Fe$_3$PbGe$_2$ in P$\bar{6}$m2, No. 187
functional: BEEF-vdW
formation energy: 0.17 eV per atom

La$_3$As$_2$Sb in P$\bar{3}$m1, No. 164
functional: HSEsol
lowest optical phonon at the zone centre (negative if imaginary): 79.35 cm⁻¹

NiCu$_4$ in I4/m, No. 87, (001)-plane biaxial strain: -2.4%
functional: r2SCAN+rVV10
density of states within about 0.2 eV of the Fermi level: 0.399 states/eV per atom
energy relative to the unstrained cell: 7.541 meV/atom
mean in-plane stress, positive in tension: -5.055 GPa

BaZnInSn in R3m, No. 160
functional: DFT-PBEsol
volume: 29.1 Å³ per atom

ZnSiPSb in Cc, +1.5% biaxial strain in the (001) plane, other dimensions held
functional: DFT-r2SCAN
lowest optical phonon at the zone centre (negative if imaginary): 78.34 cm⁻¹

L12 Pt$_3$Ni
functional: DFT (LDA)
largest spin moment on one atom: 0.680 μB

TaNSe in R$\bar{3}$m, No. 166
functional: r2SCAN+D3(BJ)
remark: doubtful: the gap is so narrow that the bands may be inverted
hole mass (harmonic mean over directions): 0.431 m_e

Ge$_2$BiSbSe$_5$ in Cm, No. 8
functional: DFT-PBEsol
volume: 25.8 Å³ per atom

BeZn2STeSe in C2
functional: DD-PBE0
calculated band gap: 2.63 eV

BaHfN$_2$ in P4/nmm, No. 129
functional: DFT-HSE06
remark: doubtful: the pseudopotential, basis or grid may have caused an error
calculated smallest direct gap: 2.025 eV
lab value: smallest direct gap 2.18 eV (298 K, diffuse reflectance)

ordered Sn$_{0.1}$Ge$_{0.3}$Si$_{0.6}$ in Imm2, No. 44, (100)-plane biaxial strain: +1.5%
functional: DFT-r2SCAN
longest distance from Ge to its first shell of neighbours: 2.605 Å
strain normal to the (100) plane: -0.630 %

monoclinic HfO2 in P21/c, at 2 GPa
functional: PET-OMAD-S (machine-learned potential)
remark: without LO-TO splitting
highest zone-center phonon frequency: 751 cm⁻¹
lab value: HfO2 (P21/c) at ambient pressure: highest zone-centre phonon 773 cm⁻¹ (Raman scattering)